First-principles data

an estimate of Ce³⁺'s light (r²SCAN+U ΔSCF and a learned potential's force constants) predicts that Gd(SeO3)Cl (space group Pnma) has a Ce(III) luminescence Stokes shift (est.) of 0.21 eV and an estimated spectral width of each of the two luminescence bands of trivalent cerium at 300 K of 197 meV.